Simulation summary

Task: estimate the r2SCAN result for Th2B3S2 (I4/mmm).
Answer: mean atomic volume 17 Å³/atom

Task: estimate the r2SCAN result for monoclinic NaRh2OsO6 (#12).
Answer: mean atomic volume 13 Å³/atom

Q: What does r2SCAN give for rhombohedral IrO3 (#167)?
A: The mean atomic volume is 11 Å³/atom.

Task: estimate the r2SCAN+U result for Li5Fe2O7 (C2/c).
Answer: mean atomic volume 8 Å³/atom

Task: estimate the r2SCAN result for tetragonal B2PN (#122).
Answer: mean atomic volume 9 Å³/atom

Task: estimate the r2SCAN+U result for orthorhombic V3OF5 (#31).
Answer: mean atomic volume 12 Å³/atom

Task: estimate the r2SCAN result for triclinic Dy2Ga5Ge7 (#1).
Answer: mean atomic volume 22 Å³/atom

Q: What does r2SCANh give for monoclinic K3Sb2(NO3)2F7 (#12)?
A: The mean atomic volume is 15 Å³/atom.
When K3Sb2(NO3)2F7 (C2/m) is measured, the volume is 15.31 Å³/atom (diffraction).

Q: What does r2SCAN+rVV10 give for monoclinic Na2(OH)2·3H2O (#3)?
A: The mean atomic volume is 8 Å³/atom.

Task: estimate the PBE result for hexagonal Ta3V2Si3C (#193).
Answer: mean atomic volume 14 Å³/atom

Q: What does r2SCAN give for triclinic LuHf2TaO8 (#1)?
A: The mean atomic volume is 11 Å³/atom.

Q: What does r2SCAN+rVV10 give for orthorhombic PbSnSe2 (#26)?
A: The mean atomic volume is 28 Å³/atom.

Task: estimate the PBE result for hexagonal LiTa2B6 (#191).
Answer: mean atomic volume 9 Å³/atom

Task: estimate the r2SCAN+U+rVV10 result for cubic MnNbF6 (#225).
Answer: mean atomic volume 17 Å³/atom
Measurements on MnNbF6 (R-3) find a volume of 15.07 Å³/atom (4 K, diffraction).

Q: What does r2SCAN+rVV10 give for tetragonal Li2RuH8 (#121)?
A: The mean atomic volume is 8 Å³/atom.

Q: What does HSE06 give for trigonal B5PS4 (#156)?
A: The mean atomic volume is 15 Å³/atom.

Task: estimate the r2SCAN result for tetragonal Ti2RhSi2 (#127).
Answer: mean atomic volume 15 Å³/atom

Task: estimate the PBE result for orthorhombic W2IrB (#63).
Answer: mean atomic volume 13 Å³/atom

Q: What does r2SCAN give for rhombohedral BeHfO3 (#167)?
A: The mean atomic volume is 10 Å³/atom.

Q: What does r2SCAN give for rhombohedral Ta2Os2Ga (#166)?
A: The mean atomic volume is 16 Å³/atom.

Task: estimate the HSE06 result for Li2AuP (Pnma).
Answer: mean atomic volume 18 Å³/atom

Task: estimate the r2SCAN result for Ni4Se5 (C2221).
Answer: mean atomic volume 17 Å³/atom

Task: estimate the r2SCAN+rVV10 result for orthorhombic Cs2TcMnAs2 (#49).
Answer: mean atomic volume 28 Å³/atom

Task: estimate the PBEsol result for tetragonal Pr2AuSb4 (#115).
Answer: mean atomic volume 27 Å³/atom

Task: estimate the HSE06 result for tetragonal BiThTiTaO8 (#82).
Answer: mean atomic volume 13 Å³/atom

Q: What does r2SCAN give for RbLaRu2O7 (P4/mmm)?
A: The mean atomic volume is 14 Å³/atom.

Q: What does r2SCAN give for Ta3B8 (Cmmm)?
A: The mean atomic volume is 10 Å³/atom.

Q: What does PBE give for orthorhombic Ba2InBSe5 (#26)?
A: The mean atomic volume is 31 Å³/atom.

Q: What does r2SCAN give for alpha-quartz BeF2 (P3121)?
A: The mean atomic volume is 11 Å³/atom.
In the lab, it shows a volume of 11.21 Å³/atom (100 K, diffraction).

Q: What does r2SCAN+D4 give for triclinic Si4(NH3)NH4Br7 (#1) (non-spin-polarized)?
A: The mean atomic volume is 23 Å³/atom.

Task: estimate the r2SCAN+rVV10 result for Cu2MnSiSe4 (I-42m).
Answer: mean atomic volume 21 Å³/atom

Task: estimate the r2SCAN result for orthorhombic GdCoSi2 (#63).
Answer: mean atomic volume 16 Å³/atom